Computed values

ThO2 [Fm-3m] by HSE -> calculated maximum gap around the Fermi energy 6.117 eV, calculated energy gap between occupied and unoccupied states 6.117 eV [expt.: band gap 5.4 eV (fluorite (cubic), single crystal, spectroscopic ellipsometry)]
cubic Rb2TeBr6, neutral interstitial bromine (Br_i), 36-atom cell, from the pure elements by PBE+D3(BJ) (remark: doubtful: it includes the strain energy of another functional's geometry) -> defect formation energy 1.8 eV
BaSr3O2I4 [Cm] by MACE-MPA-0 (machine-learned potential) -> isotropic shear modulus μ (Hill approximation) 7.92 GPa, polycrystalline Young's modulus (Hill) 21.48 GPa, max. Γ phonon freq. (computed cell) 417.9 cm^-1, mixing enthalpy with respect to Ibam Sr2OI2 and Ibam Ba2OI2 4.400 meV per atom, Hill-averaged Poisson ratio 0.356, polycrystalline longitudinal elastic wave velocity v_l 2.777 km s⁻¹
In4NPAs2 [R3m] by PET-OMat-S (machine-learned potential) -> average volume per atom 25 Å^3/atom
MgSn2Br6 [P-31m] by LDA -> cell parameter a 7.020 Å, c 6.208 Å
stishovite (SiO2) [P42/mnm], (110) face, 11.9 Å film by GGA-PBE (remark: doubtful: it includes the strain energy of another functional's geometry) -> E_surf 1.2 J/m^2 [expt.: SiO2 (amorphous): mean surface energy 0.259 J/m² (296 K, surface in air, HF solution calorimetry)]
PbSbAsO6 [P312], (11-20) face, 5.2 Å film by vdW-DF -> E_vac − E_CBM 4.0 eV
In2TeSe [R3m], sheet, 2 layers by HSE (remark: doubtful) -> E_vac − E_CBM 4.5 eV
AgGaO2 [P3m1], (11-20) surface, 9.6 Å film by revPBE (remark: doubtful: it includes the strain energy of another functional's geometry) -> E_surf -0.1 J/m^2
ZrCl4 [P2/c] by PET-MAD-S 1.6+D3(BJ) (machine-learned potential) -> formation energy per atom -2.2 eV per atom [expt.: formation enthalpy -980 kJ/mol (monoclinic)]
InMn2AlGe2 [P4mm] by LDA -> density of states within about 0.4 eV of the Fermi energy 0.644 states/eV per atom, DOS spin polarization near E_F -25.28 %, maximum atom-resolved spin moment 1.900 μB
B3 BeTe, (110) face, 9.9 Å film by GGA-PBEsol -> E_vac − E_CBM 3.9 eV
HfTiSi4 [Amm2], Ga substituting for Si (site 3 of 4), 25% Ga by LDA -> density of states within about 0.4 eV of the Fermi energy 0.305 states/eV per atom
rock-salt GaAs by GFN1-xTB (tight binding) -> average volume per atom 20 Å^3/atom [expt.: GaAs (F-43m): volume 22.59 Å³/atom (diffraction)]
In3GaSe3S, two-dimensional crystal by SCAN (remark: doubtful) -> ionization energy 6.2 eV
Zr3Ge3N8 [R3], carbon on the nitrogen site (C_N) (next to 3 Ge), 1 in 16 by LAK -> net spin magnetic moment per cell 1 μB, maximum atom-resolved spin moment 0.453 μB
YScTa2O8 [P2], W substituting for Ta (site 1 of 2), 1 in 4 by TPSS (remark: doubtful: it includes the strain energy of another functional's geometry) -> ΔE_sub 3.8 eV
Sr4Zr3SnO12 [P4/m] by GGA-PBE (remark: doubtful) -> reciprocal of the direction-averaged inverse hole effective mass 2.514 mₑ
MgZnO2 [R-3m], (11-20) face, 6.0 Å film by GGA-PBE (remark: doubtful: it includes the strain energy of another functional's geometry) -> E_surf 1.7 J/m^2
Li4NH [I41/a] by PET-MAD-S 1.6 (machine-learned potential) -> formation energy per atom -0.5 eV per atom
HfTiO4 [Pmn21], (100) face, 7.8 Å film by HSE -> calculated smallest direct gap 5.553 eV
InGaSe2 [P63mc], two-dimensional crystal, 1 layer by PBE+D3(BJ) -> average nearest-neighbour interatomic distance 2.572 Å, vertical distance between the top and bottom atoms 5.127 Å, cell parameter a 3.891 Å
PdNiAl3 [P3m1] by EAM (force field) -> average volume per atom 16 Å^3/atom
Sn5SiGe6 [P31m] by LDA -> formation energy per atom 0.0 eV per atom